Benchmark for BaLiP (P63/mmc)

Lattice constant a. Calculations give 4.474 Å with PBEsol, 4.509 Å with r2SCAN and 4.497 Å with HSE06. Experiment gives 4.5 Å (diffraction cell quoted from ICSD 416890).

Lattice constant c. Calculations give 8.685 Å with HSE06, 8.538 Å with PBEsol and 8.723 Å with r2SCAN. In the lab it is 8.605 Å (diffraction cell quoted from ICSD 416890).